Computed values

HSE06 run on Na2AuAs (space group Cmcm) finished: calculated smallest direct gap = 0.82 eV
HSE06 run on Li3AlCl6 (space group R3) finished: calculated smallest direct gap = 6.56 eV, D_calc = 2.24 g/cm^3
HSE06 run on BaIn₂Te₄ (space group No. 66) finished: calculated smallest direct gap = 1.88 eV
HSE06 run on pyrochlore yttrium pyrogermanate (space group No. 227) finished: calculated smallest direct gap = 5.39 eV, D_calc = 5.97 g/cm^3
r2SCAN+rVV10 run on K₂NaBAs₂ (space group No. 71) finished: calculated smallest direct gap = 1.54 eV
HSE06 run on Ag₂CuAsS₄ (space group No. 31) finished: calculated smallest direct gap = 1.22 eV
HSE06 run on SnCl2F2 (space group Cmce) finished: calculated smallest direct gap = 4.00 eV
r2SCAN+U+rVV10 run on hexagonal strontium nickelate (space group No. 194) finished: calculated smallest direct gap = 1.93 eV
HSE06 run on BaCeN2 (space group P63/mmc) finished: calculated smallest direct gap = 1.71 eV
r2SCAN run on Sr₂ScAsO₆ (space group No. 164) finished: calculated smallest direct gap = 4.30 eV
HSE06+D3 run on NaZnAs (space group Pnma) finished: calculated smallest direct gap = 1.44 eV, D_calc = 4.96 g/cm^3, E_compound − E_competing phases = -143 meV per atom
HSE06 run on Cs₂BiInBr₆ (space group No. 87) finished: calculated smallest direct gap = 1.12 eV
HSE06 run on příbramite (CuSbSe2) (space group Pnma) finished: calculated smallest direct gap = 1.07 eV
HSE06 run on CsHgSbSe3 (space group Cmcm) finished: calculated smallest direct gap = 1.11 eV; vs experiment: band gap = 1.6 eV (powder, diffuse reflectance)
HSE06 run on SrSnS3 (space group Pnma) finished: calculated smallest direct gap = 1.93 eV, calculated SOC-corrected band gap = 1.61 eV
r2SCAN run on AcNbO₄ (space group No. 88) finished: calculated smallest direct gap = 4.98 eV
HSE06 run on lithium hexafluorobismuthate (space group No. 148) finished: calculated smallest direct gap = 5.21 eV
HSE06 run on TlGa(SO₄)₂ (space group No. 150) finished: calculated smallest direct gap = 6.59 eV
HSE06 run on KBe(CO₃)F (space group No. 143) finished: calculated smallest direct gap = 8.11 eV
HSE06 run on Cd₂ScSbO₆ (space group No. 146) finished: calculated smallest direct gap = 3.58 eV, D_calc = 6.40 g/cm^3
r2SCAN+rVV10 run on antiperovskite Ca₃SnO (space group No. 221) finished: calculated smallest direct gap = 0.11 eV
HSE06 run on LiRaF₃ (space group No. 221) finished: calculated smallest direct gap = 9.10 eV
r2SCAN+rVV10 run on Tl₂MgI₂Cl₂ (space group No. 139) finished: calculated smallest direct gap = 3.51 eV
HSE06 run on ordered Hf₀.₅Zr₀.₅Se₀.₅S₂.₅ (space group No. 6) finished: calculated smallest direct gap = 1.37 eV